Calculated properties

CdB2O4 (Cccm), +0.8% uniaxial strain along [100] by r2SCAN -> V/N 9 Å³ per atom
Heusler InCu2Y by LDA+U -> V/N 17 Å³ per atom; vs observed: volume 17.98 Å³/atom (diffraction)